Simulation summary

orthorhombic rhodium germanide; MS2; atomic volume 14.7 Å³/atom; vs experimental value: volume 15.01 Å³/atom (diffraction)
AlTi₄N₃ (No. 194); r²SCAN+D4; length of lattice vector a 2.972 angstrom; c 23.335 angstrom; vs experimental value: a = 2.99, c = 23.37 Å
CsCl-type TlI (Pm-3m); rev-vdW-DF2; formation energy from the elements -0.63 eV/atom; vs experimental value: TlI (Cmcm): formation enthalpy -124 kJ/mol
Bi₁₂SiO₂₀ (bismuth silicon oxide) (No. 197); HSE06 hybrid DFT; K0 57 GPa; vs experimental value: bulk modulus 63 GPa (powder, synchrotron X-ray diffraction under pressure)
TiS₃ (titanium trisulfide) (No. 11); revPBE; formation energy from the elements -0.91 eV/atom
BaAl₄Se₇ (No. 7); optB86b-vdW; atomic volume 26.3 Å³/atom; vs experimental value: volume 25.32 Å³/atom (93 K, diffraction)
scheelite SrWO4 (I41/a); optB88-vdW; atomic volume 14.8 Å³/atom
α-Bi2O2(SeO3) (Aem2); B3LYP; calculated VBM–CBM gap 4.58 eV
GdFe₃(BO₃)₄ (gadolinium iron borate) (No. 155); optB86b-vdW; K0 166 GPa
sursassite Mn₂Al₃Si₃O₁₁(OH)₃; DFT-LDA; length of lattice vector a 8.539 angstrom; length of lattice vector b 5.686 angstrom; c 9.507 angstrom; β 109.13 deg
Na₃VB₆O₁₃ (No. 19); PBE0 (remark: it relaxed far from the starting structure); calculated minimum direct band gap 6.18 eV
perovskite potassium nickel trifluoride (No. 221); PBE0; length of lattice vector a 4.028 angstrom; vs experimental value: a = 4.012 Å
α-ZrSi (Pnma); GGA-PBEsol; length of lattice vector a 6.944 angstrom; length of lattice vector b 3.772 angstrom; c 5.279 angstrom; vs experimental value: a = 6.968, b = 3.778, c = 5.291 Å (diffraction, on the paper's own axes)
spessartine garnet Mn₃Al₂Si₃O₁₂; PBE0; formation energy from the elements -2.73 eV/atom; vs experimental value: formation enthalpy -5686.9 kJ/mol (spessartine, 298 K)
cubic Y2O3 (Ia-3); r²SCAN, Reuss's bound at 300 K; K0 144 GPa; vs experimental value: bulk modulus 148.9 GPa (polycrystal, 99.7% dense, ultrasonic)
1T-iron(II) iodide; revPBE (remark: it relaxed far from the starting structure); atomic volume 45.7 Å³/atom